First-principles data

According to r²SCAN+rVV10, F3 Ge1 Hg1 (P$\bar{1}$) has a V/N of 18.6 Å3/atom.
At the DFT (r2SCAN) level, La5Ga2Sn5 (C2/m) shows a V/N of 29.6 Å3/atom.
Experimentally, KSrVO4 (Pnma) has a volume of 15.30 Å³/atom (diffraction). According to DFT (r2SCAN), KSrVO4 (Pnma) has a V/N of 15.4 Å3/atom.
According to r²SCAN+rVV10, Bi1 Cl6 Cs1 Ge1 (P312) has a V/N of 35.4 Å3/atom.